{"compound": "Li2CsSbI6", "space_group": "R-3, no. 148", "method": "r2SCAN+SOC", "valence spin splitting [meV]": 0.00, "valence spin splitting coefficient α [eV Å]": 0.00, "conduction split off energy [eV]": 0.38, "conduction spin splitting [meV]": 0.00, "conduction spin splitting coefficient α [eV Å]": 0.00}
{"compound": "YNiIr2Al4", "space_group": "R-3m", "method": "r²SCAN", "states at the Fermi level per eV per atom of its element (Y 4d)": 0.72, "states at the Fermi level per eV per atom of its element (Ni 3d)": 0.57, "states at the Fermi level per eV per atom of its element (Ir 5d)": 0.52, "states at the Fermi level per eV per atom of its element (Al 3p)": 0.28}
{"compound": "Ta5ZrC6", "space_group": "C2/m, no. 12", "method": "r²SCAN", "field gradient Vzz (Zr) [×10²¹ V/m²]": -0.56, "field gradient's asymmetry (Zr)": 0.39, "quadrupole coupling size (Zr) [MHz]": 2.38, "highest NQR line (Zr) [MHz]": 0.695}
{"compound": "TiCr4RbSe8", "space_group": "C2/m, no. 12", "method": "HSE06", "calculated band gap [eV]": 0.80}
{"compound": "YCo3", "space_group": "Cmcm", "method": "r²SCAN", "net moment [μB/atom]": 1.05, "experiment": "YCo3 (R-3m): net moment = 0.45 μB/atom (by vibrating-sample magnetometry, on a powder)"}
{"compound": "Pd2AuGa", "space_group": "P4/mmm", "method": "r²SCAN", "plasma frequency [eV]": 6.53, "rms Fermi velocity [×10⁵ m/s]": 9.10, "resistivity times mean free path [×10⁻¹⁶ Ω m²]": 11.2, "lowest plasma frequency [eV]": 6.17, "highest plasma frequency [eV]": 7.22, "resistivity times mean free path along best axis [×10⁻¹⁶ Ω m²]": 10.2}
{"compound": "GaFeRh2", "space_group": "P4/mmm, no. 123", "method": "r²SCAN", "interband ε2 (0.5 eV)": 54, "interband ε2 (0.75 eV)": 27, "interband ε2 (1 eV)": 23, "interband ε2 (1.25 eV)": 24, "interband ε2 (1.5 eV)": 28, "interband ε2 (2 eV)": 30}
{"compound": "VCr6Mn2", "space_group": "C2/m", "method": "r²SCAN", "net moment [μB/atom]": 0.00}
{"compound": "NdCo2B2", "space_group": "P21/c", "method": "r²SCAN", "interband ε2 (0.5 eV)": 59, "interband ε2 (0.75 eV)": 38, "interband ε2 (1 eV)": 33, "interband ε2 (1.25 eV)": 27, "interband ε2 (1.5 eV)": 29, "interband ε2 (2 eV)": 21}
{"compound": "C12H16Cs2N12O16Zn", "space_group": "C2/m, no. 12", "method": "r2SCAN+rVV10", "energy of formation [eV/atom]": -0.89}
{"compound": "MoMgSc", "space_group": "P4/nmm, no. 129", "method": "r²SCAN", "mean Bader basin volume (Sc) [Å³]": 13.7, "mean Bader basin volume (Mg) [Å³]": 23.6, "mean Bader basin volume (Mo) [Å³]": 23.6}
{"compound": "Ga3AgFr2F12", "space_group": "R-3m, no. 166", "method": "r2SCAN shifted to the HSE06 gap", "refractive index at 589 nm (across c)": 1.52, "refractive index at 589 nm (along c)": 1.53}
{"compound": "cubic perovskite CaRbH3", "method": "r²SCAN", "distance to the next valence band [eV]": 0.00}
{"compound": "Ca3Si2N2", "space_group": "P2_1/m, no. 11", "method": "r²SCAN", "plasma frequency [eV]": 2.52, "rms Fermi velocity [×10⁵ m/s]": 5.78, "resistivity times mean free path [×10⁻¹⁶ Ω m²]": 44.6, "lowest plasma frequency [eV]": 0.60, "highest plasma frequency [eV]": 4.27, "resistivity times mean free path along best axis [×10⁻¹⁶ Ω m²]": 15.6}
{"compound": "MnMg2F6", "space_group": "P-31m, no. 162", "method": "HSE06", "sizes of the largest moments within atomic spheres (Mn) [μB]": 4.33}
{"compound": "ordered In1.75Ga0.25O3", "space_group": "C2/c, no. 15", "method": "HSE06", "calculated band gap [eV]": 2.66}
{"compound": "BaYPdTe3", "space_group": "Cmcm", "method": "r2SCAN+rVV10", "interband ε2 (0.5 eV)": 13, "interband ε2 (0.75 eV)": 11, "interband ε2 (1 eV)": 4.5, "interband ε2 (1.25 eV)": 2.0, "interband ε2 (1.5 eV)": 2.4, "interband ε2 (2 eV)": 3.1}
{"compound": "Al4PdSr", "space_group": "Pmma, no. 51", "method": "r²SCAN", "volume [Å³/atom]": 20.1}
{"compound": "InPF6", "space_group": "R-3m", "method": "r²SCAN", "electrons per atom (filled shells, In 5s)": 2.0, "band centre from the valence band top (filled shells, In 5s) [eV]": -0.45, "electrons per atom (filled shells, In 5p)": 0.3, "band centre from the valence band top (filled shells, In 5p) [eV]": -4.61, "electrons per atom (filled shells, P 3p)": 0.8, "band centre from the valence band top (filled shells, P 3p) [eV]": -7.42}
{"compound": "Gd3IrGa2AlGe2", "space_group": "Amm2", "method": "r²SCAN", "calculated band gap with spin-orbit coupling [eV]": 0.00}
{"compound": "MnBaF4", "space_group": "Cmc2_1, no. 36", "method": "r2SCAN+U", "electron density of states mass [m_e]": 0.56, "effective density of conduction states at 300 K [per cm³]": 1.1e+19, "distance to the next conduction band of its spin [eV]": 1.30, "hole density of states mass [m_e]": 24, "effective density of valence states at 300 K [per cm³]": 2.9e+21, "distance to the next valence band of its spin [eV]": 0.00}
{"compound": "Ta2SrLi2O7", "space_group": "Cmcm, no. 63", "method": "r²SCAN", "hydrostatic bulk modulus [GPa]": 111}
{"compound": "AuCu2Y2", "space_group": "C2/m, no. 12", "method": "r²SCAN", "states at the Fermi level [per eV per atom]": 0.62}
{"compound": "FrI2F", "space_group": "P4/mmm, no. 123", "method": "r2SCAN+rVV10", "energy of formation [eV/atom]": -1.44}